DFT results

Crystal & Space group & System & Theory & Remark & Theoretical band gap [eV] & measured \\
\hline
TaPdNi2 & P4/mmm & on the lattice of TaFeNi2 & r²SCAN & - & 0.0 & - \\
Rb4ZnCdGeSn & Cm & - & HSE & - & 0.7 & - \\
V2MoNi & P4/mmm & - & HSE & - & 0.0 & - \\
W2Fe6SiGe3 & I4mm & +2.4% biaxial strain in the (001) plane & GGA-PBEsol & - & 0.0 & - \\
VHf2SeS5 & Cm & at 2 GPa & TM & - & 0.0 & - \\
Pd8InSn2 & C2/m & on the lattice of Au8InSn2 & HSE03 & - & 0.0 & - \\
MgLa3Ru & Pm-3m & - & HSE & - & 0.0 & - \\
Mg2PAs3 & Cmc21 & - & HSE & - & 1.3 & - \\
ScAl6GaN8 & P3m1 & +3.6% uniaxial strain along [0001], other dimensions held & DD-RSH-CAM & - & 4.4 & - \\
C10H8N2S2 & P21/c & - & HISS & - & 4.1 & - \\
BaTa4C6 & P4/mmm & - & WC & - & 0.0 & - \\
stannite CZGSe & - & - & HSEsol & - & 0.8 & Cu2ZnGeSe4 (tetragonal): band gap = 1.63 eV \\
CsGaO2 & Fd-3m & - & HLE17 & - & 3.9 & - \\
Mn3Ir & P63/mmc & - & HSE & - & 0.0 & Mn3Ir (L12 (AuCu3 type), Pm-3m): band gap = 0 eV (metallic, no gap) \\
Mn2FeAl3 & P4/mmm & +2% biaxial strain in the (001) plane & PBEsol+DMFT & - & 0.0 & - \\
GaAs5Se6Te3 & P3m1 & - & HSE06+D3 & - & 0.5 & - \\
C6H4ClNO & P21 & -1% biaxial strain in the (100) plane & PBEsol+D3(BJ) & - & 0.6 & - \\
silver aluminium sulfide & P-4m2 & - & r2SCANh & - & 2.7 & AgAlS2 (I-42d): band gap = 3.13 eV (single crystal, room-temperature gap) \\
Ti2AuAl & I4/mmm & on the lattice of Hf2AuAl & DFT-LDA & - & 0.0 & - \\
CrZn3Se4 & P-43m & spins ferromagnetic & GGA-PBEsol & - & 0.0 & - \\
C6H10N2O4 & Ibam & at 4 GPa & rVV10 & - & 1.3 & - \\
carbon diselenide & Pa-3 & at 3 GPa & DD-r2SCANH & - & 3.2 & - \\
MoSn2S4Se2 & P-3m1 & - & MS1 & - & 0.0 & - \\
chlorine & Cmce & +0.75% uniaxial strain along [100] & QSGW & doubtful: the step to a band edge, which was taken from another method's bands, may not hold here & 7.4 & - \\
Ti3Mo3CN5 & P3m1 & - & HSE & - & 0.0 & - \\
K2NaYCl6 & R-3 & +3% biaxial strain in the (0001) plane, other dimensions held & TASK & - & 7.0 & - \\
Ru3Co2 & I4/mmm & +1.2% uniaxial strain along [001] & r²SCAN & doubtful: it relaxed to a cell whose proportions differ from the given one's by over 8% & 0.0 & - \\
PtInPb & P4/nmm & - & r²SCAN & - & 0.0 & - \\
Y2H2FBr3 & P3m1 & - & MN12-SX & - & 4.8 & - \\
AgRu & R-3m & - & HSE & - & 0.0 & - \\
PbCd3S3Se & R3m & at 6 GPa & HSE & - & 1.9 & - \\
CrZn3 & I4/mmm & spins alternating (100) planes & HSE & - & 0.0 & - \\